Calculated properties

As measured, GaN (P63mc) has a formation enthalpy of -160 kJ/mol (298 K, thermochemical tables). Within r²SCANh, NaCl-type gallium nitride is found to have an E_form of -0.20 eV/atom. orthorhombic Mg2TcO4 (#74) was studied in DFT-r2SCAN, where its maximum atomic magnetic moment μ_max equals 1.75 μB and its saturation magnetic polarisation J_s equals 0.45 T. orthorhombic CoRh (#51) was studied in DFT-PBEsol, where its magnetization M equals 0.00 μ_B/atom. Within DFT-r2SCAN, La2Pt2SiAs (P-3m1) is found to have an E_form of -1.33 eV/atom.